Calculated properties

[DFT-LDA] trigonal InAlN2 (P3m1, no. 156): unit cell dimension a = 3.283 Å, c lattice constant = 5.412 Å, D_calc = 5.582 g/cm^3, mean NN distance = 1.940 Å
[DFT-LDA] cubic perovskite AlLaO3: volume = 10 Å^3/atom; vs experimental value: volume = 11.08 Å³/atom (diffraction)
[DFT-LDA] trigonal Fe2AsBr (P3m1, no. 156), at 4 GPa: magnetization M = 0.0 μB/atom
[HSE06 hybrid DFT] VCrCl6, 2D sheet, -0.5% in-plane uniaxial strain perpendicular to the shortest lattice vector: magnetization M = 0.6 μB/atom
[r2SCAN+rVV10] Bi2Pd (I4/mmm): electronic density of states near the Fermi level (within about 0.2 eV) = 0.413 states/eV per atom, mean Fermi velocity ⟨v_F⟩ = 8.680 10⁵ m/s
[r2SCAN meta-GGA] FeB2 (Pnma), +2% biaxial strain in the (010) plane: lowest zone-center optical phonon frequency (negative if imaginary) = 240.1 cm^-1
[CHGNet 0.3.0 (machine-learned potential)] Sr3FeIrO6 (R-3c): elastic constant C11 = 122.9 GPa, elastic constant C12 = 66.31 GPa, elastic constant C13 = 56.50 GPa, elastic constant C33 = 123.0 GPa, elastic constant C44 = -5.23 GPa
[DFT-LDA] trigonal SnGe7Si4 (P3m1, no. 156) (remark: doubtful: it includes the strain energy of another functional's geometry): formation energy per atom = 0.1 eV per atom